Simulation summary

compound, symmetry, system, method, remark, result, experiment
Al2BiSbO6, P4/m, -, DFT-r2SCAN, -, theoretical density 6.37 g/cm3; E_compound − E_competing phases 53 meV atom⁻¹; energy of cohesion 5.20 eV atom⁻¹, -
Al21NiAcNa2O35, P-1, -, DFT-r2SCAN, -, theoretical density 3.94 g/cm3; E_compound − E_competing phases 33 meV atom⁻¹; energy of cohesion 6.25 eV atom⁻¹, -
Cs2Ge2SiO7 (010), Cc, -, r2SCAN+rVV10, -, ionization energy (IE) calculated with a semilocal XC functional 4.15 eV; χ (semilocal DFT) 0.51 eV, -
SrZn11, I41/amd, -, r2SCAN+rVV10, -, shear modulus μ 62 GPa; Young's modulus E 150 GPa, -
TaZnGa2, I-4m2, -, DFT-r2SCAN, -, net magnetization 0.0 μB per atom, -
MoZnTeO6, P21212, -, DFT-HSE06, -, calculated energy band gap 4.2 eV, -
Hf7In2N8, R-3m, -, DFT-r2SCAN, -, net magnetization 0.0 μB per atom, -
MnY3Si5, P-62m, -, DFT-r2SCAN, -, shear modulus μ 68 GPa; Young's modulus E 166 GPa, -
Zr3BN, Cmcm, "neutral N vacancy, N-rich", DFT-r2SCAN, -, E_f 4.7 eV, -
beta-GaSe, P63/mmc, -, r2SCAN+rVV10, -, bulk modulus B0 32 GPa, "GaSe (P-6m2): bulk modulus = 34 GPa (give or take 2, by compression)"
SnHg3Mg8Te12, Cm, -, HSEsol, -, calculated band gap including spin-orbit coupling 0.79 eV; theoretical density 5.01 g/cm3; E_compound − E_competing phases 51 meV atom⁻¹, -
BiBaTlTeO6 (001), P4/nmm, -, r2SCAN+rVV10, may be polar, surface energy σ 0.9 J/m^2, -